First-principles data

Compound  Symmetry  System  Theory  Result  measured
Mg₆S₂Te₃Se  Cm, No. 8  -  DFT (PBEsol)  ⟨dNN⟩ (Mg site, 4-fold coordination) 2.644 Å  -
TiNb₂CN₂  P3̄m1, No. 164  -  OFR2  DOS within ~0.2 eV of EF 0.445 states/eV per atom  -
LiF₂H  P6₃/mmc, No. 194  -  TM  formation enthalpy -2.32 eV per atom  LiF2H (R-3m): formation enthalpy -942.5 kJ/mol (298.15 K, National Bureau of Standards evaluation of thermochemical data)
chalcopyrite CuAlSe2  I-42d  +2.25% uniaxial strain along [110]  PET-OMat-S (machine-learned potential)  volume 22.3 Å^3/atom  unstrained CuAlSe2 (I-42d): volume 21.54 Å³/atom (diffraction)